Computed values

Q: What does r²SCAN give for InAlN2 (space group R3m) (+1.5% biaxial strain in the (10-10) plane)?
A: The strain perpendicular to the (101̄0) plane is -1.105 %.

Q: What does PBEsol give for Ga4B3As7 (space group R3m)?
A: The calculated band gap Eg is 0.20 eV.

Q: What does HSE06 give for FeNiTi₄ (space group P4/mmm, #123)?
A: The lowest zone-center optical phonon frequency (negative if imaginary) is 108.7 cm^-1.

Task: estimate the r2SCAN+rVV10 result for Cd₅Se₈Sn₃ (space group R3̄m, #166).
Answer: calculated band gap Eg 0.00 eV

Q: What does r²SCAN give for AsCu₂SiSr (space group I4mm, #107)?
A: The cell volume per atom is 17.9 Å³ per atom.

Task: estimate the PBEsol+U result for Cu₂GaInTe₄ (space group I4̄, #82) (+2.25% isotropic strain within the (110) plane).
Answer: calculated min. direct gap 0.215 eV
When Cu2GaInTe4 (alloy, I-42d) is measured, the band gap is 1.27 eV (film, optical absorption).

Task: estimate the r2SCAN+D3(BJ)-ATM result for CuInO₃SSr₂ (space group P4/nmm, #129) (+0.8% isotropic strain within the (001) plane).
Answer: cell volume per atom 16.2 Å³ per atom

Q: What does PBEsol give for Ag₂S₄SiSr (space group I222, #23)?
A: The volumetric mass density is 4.513 g/cm^3, the mean NN distance is 2.342 Å, the a is 6.666 Å, the unit-cell parameter b is 6.705 Å, the c-axis lattice parameter is 7.569 Å and the Si-site bond length averaged over the 4 nearest neighbours is 2.135 Å.
Experiment gives Ag2S4SiSr (tetragonal, I-42m) a density of 4.379 g/cm³ (X-ray density).